spinel CdCr2Se4 | LAK | volume: 23.7 Å³/atom; vs experiment: volume 22.07 Å³/atom (diffraction)
Pb2Sn2SeS5, isolated sheet | rev-vdW-DF2 | energy of formation: -0.39 eV/atom
PtSeS (space group No. 156) | rev-vdW-DF2 | density of states within about 0.4 eV of the Fermi level: 0.237 states/eV per atom
MnFe3Co4P4 (space group No. 6) | SevenNet-l3i5 (machine-learned potential) | energy of formation: -0.59 eV/atom
LaAu (space group Cmcm), (010) surface, 11.4 Å film | DFT (PBEsol) | work function: 2.77 eV
LaZn2 (space group Imma) | DFT (PBEsol) | density of states within about 0.2 eV of the Fermi level: 0.803 states/eV per atom
Sb2SeTe2 (space group No. 8) | DFT (PBE) | energy of formation: -0.17 eV/atom
PtSeTe(010) surface (space group No. 8), 7.8 Å film | rev-vdW-DF2 | work function: 4.96 eV
TiNbGe2 (space group Cmmm) | DFT (PBEsol) | density of states within about 0.2 eV of the Fermi level: 0.590 states/eV per atom | shear modulus (Hill average): 63.75 GPa | Young's modulus (Hill average): 167.1 GPa
ordered W0.375Mo0.625 (space group No. 47), neutral Va_Mo center (site 2 of 4), 32-atom cell | DFT (PBE) | density of states within about 0.4 eV of the Fermi level: 0.595 states/eV per atom
15R-SiC, neutral C_i center, 40-atom cell | DFT (PBE) (remark: doubtful: the moment doesn't fit the electron count, so bands are partly filled on this k-mesh) | net spin moment of the cell: 0.998 μB | largest spin moment on one atom: 0.522 μB
SrCaTi2O6(100) surface (space group No. 121), 10.9 Å film | DFT (PBEsol) (remark: doubtful: it includes the strain energy of another functional's geometry) | surface energy: 1.14 J/m2
NbHfSe2Te2 (space group No. 10), isolated sheet, 1 layer | DFT (PBEsol) | work function: 4.79 eV
GaAl6P7 (space group No. 8), neutral Va_P center (site 6 of 7), 42-atom cell | r2SCAN0 (remark: doubtful) | theoretical widest gap near the Fermi level: 1.521 eV
TiSSe, Fe_Ti center in a sheet, 8.33% Fe | DFT-LDA (remark: doubtful) | electron affinity: 6.16 eV
ferroelectric LiNbO3 (space group R3c), (11-20) surface, 5.1 Å film | r2SCAN meta-GGA | electron affinity: 2.59 eV; vs experiment: LiNbO3 (R3c): electron affinity 1.5 eV
PdNi3Ge2Si2 (space group No. 6), neutral Va_Si center (6-fold site), 32-atom cell, from the pure elements | r2SCAN meta-GGA (remark: doubtful: it includes the strain energy of another functional's geometry) | defect formation energy: 1.61 eV
Ge2SiC(11-20) surface (space group No. 156), 3.5 Å film | DFT (PBEsol) | ionization energy: 4.83 eV
YB6 (space group No. 221), La_Y center, 1 in 4 | rSCAN | density of states within about 0.4 eV of the Fermi level: 0.115 states/eV per atom
antiperovskite Na3OCl, Se_Cl center, 1 in 8 | PBE+D3 (remark: doubtful: it includes the strain energy of another functional's geometry) | substitution energy: 2.57 eV
Ba2SrHf3O9 (space group No. 65) | DFT (PBEsol) | volume: 14.1 Å³/atom
GeSi3C3Sn (space group No. 156), neutral Va_Si center (site 1 of 3), 32-atom cell | DFT (PBE) | density of states within about 0.4 eV of the Fermi level: 0.169 states/eV per atom
ZrHfCN (space group No. 160), neutral Zr_Hf center, 28-atom cell | DFT (PBE) | mean outward shift of the defect site's first shell of neighbours: 0.022 Å | largest shift of a host atom: 0.028 Å
CrSiTe3 (space group No. 148), isolated sheet, 1 layer | DFT-LDA | theoretical band gap: 0.53 eV; vs experiment: bulk CrSiTe3 (layered rhombohedral R-3): band gap 0.4 eV (single crystal, 300 K, UV-visible absorption)